{"formula": "rhombohedral BaLa2O4", "sg": "R-3m", "xc": "r²SCAN", "volume [Å³/atom]": 17.9}
{"formula": "CaY2O4", "sg": "Cmcm", "xc": "r²SCAN", "volume [Å³/atom]": 14.1}
{"formula": "GeH2Br2", "sg": "P21", "xc": "r2SCAN+D4", "volume [Å³/atom]": 25.2}
{"formula": "CsLiZnSe2", "sg": "I-4m2", "xc": "r²SCAN", "volume [Å³/atom]": 26.0}
{"formula": "hexagonal Pd2ScSn", "sg": "P63/mmc", "case": "NSP calculation", "experimental value": "Pd2ScSn (Fm-3m): volume 17.19 Å³/atom (diffraction)", "xc": "r²SCAN", "volume [Å³/atom]": 18.5}
{"formula": "K2NiF4-type CdCl4Cs2", "experimental value": "volume 33.36 Å³/atom (diffraction)", "xc": "PBE", "volume [Å³/atom]": 35.4}
{"formula": "trigonal B2BaF2O3", "sg": "P3", "xc": "PBE", "volume [Å³/atom]": 12.2}
{"formula": "monoclinic Cs2NbTe3", "sg": "C2/m", "xc": "PBE", "volume [Å³/atom]": 44.1}
{"formula": "rhombohedral NaSe2Ti", "sg": "R-3m", "xc": "r²SCAN", "volume [Å³/atom]": 21.2}
{"formula": "tetragonal CdMn4O5", "sg": "I-4", "xc": "PBE+U", "volume [Å³/atom]": 14.5}
{"formula": "orthorhombic CaPSi", "sg": "Cmcm", "xc": "r²SCAN", "volume [Å³/atom]": 22.9}
{"formula": "Tl2CuCoFeS4", "sg": "P4222", "xc": "HSE06+D3", "volume [Å³/atom]": 22.2}